Calculated properties

| formula | space group | case | functional | remark | cell volume per atom [Å³ per atom] | lab value |
|---|---|---|---|---|---|---|
| Nb$_2$CuCS$_2$ | P3m1 | 2.5 GPa | DFT-PBEsol | - | 14.1 | - |
| spinel MgGa$_2$O$_4$ | Fd$\bar{3}$m | - | DFT-r2SCAN | - | 10.4 | - |
| A15 Nb$_3$Bi | - | - | DFT (LDA) | - | 18.6 | - |
| ordered Na$_{0.4}$K$_{0.6}$Br | C2/m | - | DFT-PBEsol | - | 31.3 | - |
| AgTlSnCl$_6$ | P312 | - | DFT-r2SCAN | - | 30.7 | - |
| CrAl4 | Im-3m | - | DFT-r2SCAN | - | 18.2 | - |
| H$_2$Sn$_2$SOI$_2$ | Cm | - | rVV10 | - | 24.8 | - |
| Ta$_2$NbCN$_2$ | Imm2 | - | DFT-PBEsol | - | 11.5 | - |
| LuBiO$_4$ | C2/c | - | revPBE0+SOC | doubtful | 12.9 | - |
| HfTiN$_2$S | I4mm | (001) plane strained biaxially by +1% | LC-ωPBE+SOC | - | 18.2 | - |
| C11b Cr$_2$Al | - | - | MACE-MPA-0 (machine-learned potential) | - | 12.8 | - |
| monoclinic VNbGe4 | C2/m, no. 12 | - | DFT-HSE06 | - | 15.2 | - |
| BaLaPd2P2 | P-3m1 | - | DFT-HSE06 | - | 22.6 | - |
| ordered Cd$_{0.25}$Hg$_{0.75}$Se | I$\bar{4}$2m | - | HISS | - | 28.7 | - |
| ZnIn$_2$Se$_4$ | Fd$\bar{3}$m | - | DFT-HSE06 | - | 24.9 | ZnIn2Se4 (I-4): volume 26.60 Å³/atom (diffraction) |
| TaW$_5$Mo$_2$ | I4/mmm | - | SCAN+rVV10 | - | 15.8 | - |
| HgBi$_2$F$_8$ | C2/m | - | SevenNet-l3i5 (machine-learned potential) | - | 16.5 | - |
| Zr$_2$Ti$_4$CuAgN$_2$ | I4/mmm | - | DFT-PBEsol | - | 14.7 | - |
| 3R-AgInO$_2$ | - | -1% uniaxial deformation along [11$\bar{2}$0] | DFT (LDA) | - | 14.3 | unstrained AgInO2 (R-3m): volume 14.63 Å³/atom (diffraction) |
| In$_4$AuSb$_5$ | Imm2 | - | HSE12s | - | 33.8 | - |
| In$_2$GaAlO$_6$ | P$\bar{6}$m2 | (0001) plane strained biaxially by +0.8% | DFT-PBEsol | - | 11.4 | - |
| tetragonal CsAgCl$_2$ | - | - | MACE-MPA-0+D3(BJ) (machine-learned potential) | - | 31.7 | CsAgCl2 (Cmcm): volume 29.84 Å³/atom (diffraction) |
| Pd$_6$Ag$_2$B | Fm$\bar{3}$m | - | BEEF-vdW | - | 15.5 | - |
| SrPt$_2$Au$_3$ | P6/mmm | - | SevenNet-l3i5 (machine-learned potential) | - | 20.9 | - |
| Sr2CdO3 | Imm2 | - | OFR2 | - | 15.7 | - |
| In3NAs2 | P3m1 | +2% biaxial strain in the (10-10) plane | DFT-HSE06 | - | 24.3 | - |
| Hf2NbGa | P4/mmm | - | rSCAN | - | 19.0 | - |
| Sr2SiO4 | P21/m | - | DFT-PBEsol | - | 14.6 | - |
| KGaSnS$_4$ | I$\bar{4}$ | (001) plane strained biaxially by -1.5% | DFT (LDA) | - | 25.9 | - |
| Zr$_3$Pt$_2$PdZn$_3$ | P$\bar{6}$2m | - | PET-OMAD-S (machine-learned potential) | - | 16.9 | - |
| W$_2$B$_3$ | Imm2 | - | PET-OMat-S (machine-learned potential) | - | 9.8 | - |
| TaRu$_3$Al$_2$ | Cmmm | - | DFT-HSE06 | - | 14.0 | - |